{"compound": "InGaNSb", "space_group": "P3m1", "system": "+1% biaxial strain parallel to (0001)", "method": "PBE", "volume [Å³/atom]": 23.0}
{"compound": "YSc2In2N5", "space_group": "Immm", "system": "-2% biaxial strain parallel to (100)", "method": "PBEsol", "volume [Å³/atom]": 12.1}
{"compound": "niobium dioxide (NbO2)", "space_group": "Fm-3m", "system": "under an applied pressure of 6 GPa", "method": "PBE", "volume [Å³/atom]": 10.4, "observed": "NbO2 (I41/a) at ambient pressure: volume 11.72 Å³/atom (diffraction)"}
{"compound": "B2SbP", "space_group": "P-4m2", "method": "r2SCAN", "volume [Å³/atom]": 14.7}
{"compound": "Y2CoSn8", "space_group": "P4/mmm", "method": "r2SCAN+rVV10", "volume [Å³/atom]": 23.8}
{"compound": "germanium monotelluride (GeTe)", "space_group": "P63/mmc", "method": "r2SCAN", "volume [Å³/atom]": 27.3, "observed": "GeTe (Fm-3m): volume 27.27 Å³/atom (diffraction)"}
{"compound": "WAs", "space_group": "I41md", "method": "PBE", "volume [Å³/atom]": 16.5}
{"compound": "TaSiC2", "space_group": "R3m", "method": "PET-OMAD-S (machine-learned potential)", "volume [Å³/atom]": 12.2}
{"compound": "TiMo2Ni9", "space_group": "R3m", "system": "+0.5% strain applied along the [0001] axis", "method": "PET-OMat-S (machine-learned potential)", "volume [Å³/atom]": 11.8}
{"compound": "AuAg3", "space_group": "P63/mmc", "method": "PBEsol", "volume [Å³/atom]": 16.7}
{"compound": "SnSi3O8", "space_group": "C2", "system": "-1.2% biaxial strain parallel to (001)", "method": "rigid-ion Morse (force field)", "volume [Å³/atom]": 14.4}
{"compound": "Si2GeSn", "space_group": "P3m1", "method": "PET-MAD-S 1.6 (machine-learned potential)", "volume [Å³/atom]": 24.3}
{"compound": "C14 TiMn2", "method": "MACE-MPA-0 (machine-learned potential)", "volume [Å³/atom]": 12.7, "observed": "volume 13.38 Å³/atom (diffraction)"}
{"compound": "ScNaF4", "space_group": "R-3m", "system": "+2.4% strain applied along the [0001] axis", "method": "PBE", "volume [Å³/atom]": 12.9, "observed": "unstrained ScNaF4 (P31): volume 12.50 Å³/atom (293 K, diffraction)"}
{"compound": "GaAlN2", "space_group": "R3m", "system": "+3% biaxial strain in the (0001) plane", "method": "PET-MAD-S 1.6 (machine-learned potential)", "volume [Å³/atom]": 11.5}
{"compound": "Pb2FeNbO6", "space_group": "P4/mmm", "system": "+2.4% biaxial strain parallel to (001)", "method": "CHGNet 0.3.0 (machine-learned potential)", "remark": "not the ground state", "volume [Å³/atom]": 13.6}
{"compound": "alpha-quartz germania", "space_group": "P3221", "method": "PBEsol", "volume [Å³/atom]": 13.6, "observed": "volume 13.53 Å³/atom (diffraction)"}
{"compound": "fluorite-type PtIn2", "method": "PBEsol", "volume [Å³/atom]": 21.6, "observed": "volume 21.48 Å³/atom (diffraction)"}
{"compound": "Ge2SiN4", "space_group": "I-42d", "system": "-2% biaxial strain parallel to (001)", "method": "MACE-MPA-0 (machine-learned potential)", "volume [Å³/atom]": 10.9}
{"compound": "Mo2Co2Ni", "space_group": "I4/mmm", "system": "+0.75% biaxial strain parallel to (110)", "method": "CHGNet 0.3.0 (machine-learned potential)", "volume [Å³/atom]": 12.8}
{"compound": "PdNi", "space_group": "P-3m1", "system": "-1% biaxial strain parallel to (0001)", "method": "MEAM (force field)", "volume [Å³/atom]": 13.0}
{"compound": "TaNbN2", "space_group": "P3m1", "method": "PET-OMat-S (machine-learned potential)", "volume [Å³/atom]": 13.4}
{"compound": "MgZnO2", "space_group": "R3m", "system": "-0.8% biaxial strain parallel to (0001)", "method": "PBE", "volume [Å³/atom]": 12.1}
{"compound": "Hg3STe2", "space_group": "P3m1", "method": "PBEsol", "remark": "doubtful", "volume [Å³/atom]": 31.5}